## TiMnFe<sub>2</sub>Ir<sub>2</sub>Al<sub>2</sub> (P-4m2, tetragonal), P-4m2 order with 100% unlike pairs
PBEsol+DMFT results
maximum PM-phase persistent d-shell moment: 3.004 μB
largest instantaneous d-electron local moment: 3.279 μB

## Sr<sub>2</sub>ZrTaO<sub>6</sub> (Fm-3m, cubic), -1.5% uniaxial strain along [110]
PET-OMat-S (machine-learned potential) results
mean atomic volume: 13.9 Å³ per atom

## pyrite-type PtN<sub>2</sub>, +1.6% biaxial strain in the (001) plane
HISS results
remark: doubtful
m<sub>e</sub>*: 0.64 m_e

## CaY<sub>2</sub>TiP<sub>4</sub> (P2/m, monoclinic)
r2SCAN meta-GGA results
formation energy: -1.46 eV atom⁻¹

## VSeS (Pm, monoclinic), spins alternating (001) planes
v2-sregTM results
net magnetic moment μ: 0.04 μ_B/atom

## Sr<sub>2</sub>FeAsO<sub>6</sub> (I4/m, tetragonal), spins alternating (001) planes
GW (G₀W₀@r2SCAN) results
remark: doubtful: differences from other cells or methods may come from unequal k-meshes, smearings or other settings
median photon energy hν for optical transitions: 8.429 eV

## Zn<sub>3</sub>STe<sub>2</sub> (P1, triclinic)
PET-OMat-S (machine-learned potential) results
mean atomic volume: 23.7 Å³ per atom

## KSrSb (P4/nmm)
DFT-LDA results
remark: doubtful
direction-averaged hole mass m<sub>h</sub> (harmonic mean): 1.188 m_e

## Cu<sub>2</sub>HgIn<sub>2</sub>S<sub>5</sub> (Cm, monoclinic)
MACE-MPA-0 (machine-learned potential) results
frequency of the lowest Γ-point optical mode (negative values denote imaginary frequencies): 31.10 cm⁻¹

## NbSn<sub>2</sub> (Fddd, orthorhombic), +1.6% biaxial strain in the (001) plane, other dimensions held
DFT (PBEsol) results
density of states N(E) averaged over approximately E<sub>F</sub> ± 0.4 eV: 0.540 states/eV per atom
E<sub>strain</sub>: 8.298 meV/atom
average in-plane stress (σ<sub>xx</sub> + σ<sub>yy</sub>)/2 (tensile > 0): 3.841 GPa

## TiNb<sub>2</sub>Pb (P4<sub>2</sub>/mmc, tetragonal)
HISS results
mean atomic volume: 18.8 Å³ per atom

## RbKAg<sub>2</sub>Cl<sub>6</sub> (P-1, triclinic), at 8 GPa
r2SCAN meta-GGA results
remark: doubtful: two programs disagree under PBEsol
reflectance at 589 nm: 10.56 %

## Nb2RuAg3 (P63/mmc)
r2SCAN meta-GGA results
density of states N(E) averaged over approximately E<sub>F</sub> ± 0.4 eV: 0.993 states/eV per atom
G<sub>H</sub>: 41.58 GPa
VRH Young's modulus: 115.0 GPa
elastic tensor component C<sub>11</sub>: 252.0 GPa
elastic tensor component C<sub>12</sub>: 191.7 GPa
elastic tensor component C<sub>13</sub>: 96.27 GPa

## CsK2RhO2 (I4/mmm), +1% biaxial strain in the (001) plane
r2SCAN meta-GGA results
largest local magnetic moment (spin contribution): 1.396 μB
E<sub>strain</sub>: 0.577 meV/atom
average in-plane stress (σ<sub>xx</sub> + σ<sub>yy</sub>)/2 (tensile > 0): 0.508 GPa

## Mg<sub>2</sub>Cd<sub>2</sub>S<sub>3</sub>Se (Cmm2, orthorhombic)
r2SCAN meta-GGA results
frequency of the lowest Γ-point optical mode (negative values denote imaginary frequencies): 55.25 cm⁻¹

## Rb<sub>2</sub>InH<sub>5</sub> (P4/mmm, tetragonal)
r2SCAN meta-GGA results
θ<sub>D</sub> from the mean sound velocity: 239.2 K

## Cu<sub>2</sub>MnGeS<sub>4</sub> (I-42m, tetragonal), +2% biaxial strain in the (001) plane
DFT-LDA results
density of states N(E) averaged over approximately E<sub>F</sub> ± 0.2 eV: 0.093 states/eV per atom
spin polarisation near the Fermi level: -3.18 %
largest local magnetic moment (spin contribution): 4.147 μB
measured: unstrained Cu2MnGeS4 (Pmn21): ordered moment = 4.3 μB (for Mn, neutron diffraction)

## PuRu (Pm-3m, cubic), +2.4% uniaxial strain along [110]
r2SCAN meta-GGA results
remark: doubtful
frequency of the lowest Γ-point optical mode (negative values denote imaginary frequencies): 123.8 cm⁻¹

## wurtzite MgTe, -3% uniaxial strain along [11-20]
HSE06 hybrid DFT results
lattice parameter along the a axis: 4.582 angstrom
c lattice constant: 7.490 angstrom
mass per unit volume: 3.787 g cm⁻³
mean NN distance: 2.780 angstrom
minimum first-shell distance around Te: 2.780 angstrom
longest Te bond length in the first coordination shell: 2.798 angstrom
measured: unstrained MgTe (P63mc): a = 4.54, c = 7.395 Å; unstrained MgTe (wurtzite, P63mc): density = 3.85 g/cm³

## W<sub>4</sub>S<sub>3</sub>Se<sub>5</sub> (Pm, monoclinic), +0.8% biaxial strain in the (001) plane
PET-MAD-S 1.6+D3(BJ) (machine-learned potential) results
mean atomic volume: 19.9 Å³ per atom

## PbCd<sub>2</sub>Se<sub>3</sub> (P2<sub>1</sub>/m, monoclinic)
PET-OMat-S (machine-learned potential) results
mean atomic volume: 27.1 Å³ per atom

## Hf<sub>2</sub>Zr<sub>2</sub>Al<sub>3</sub> (P6/mmm, hexagonal)
MACE-MPA-0 (machine-learned potential) results
remark: without LO-TO splitting
highest Γ-point phonon frequency: 299 cm⁻¹

## Nb<sub>3</sub>Co<sub>4</sub>Ge<sub>2</sub>Si<sub>2</sub> (Immm, orthorhombic)
r2SCAN+rVV10 results
formation energy: -0.49 eV atom⁻¹

## WRuCu (I4mm, tetragonal), -1% biaxial strain in the (110) plane
r2SCAN+rVV10 results
density of states N(E) averaged over approximately E<sub>F</sub> ± 0.2 eV: 0.907 states/eV per atom
⟨v<sub>F</sub>⟩: 2.258 10⁵ m/s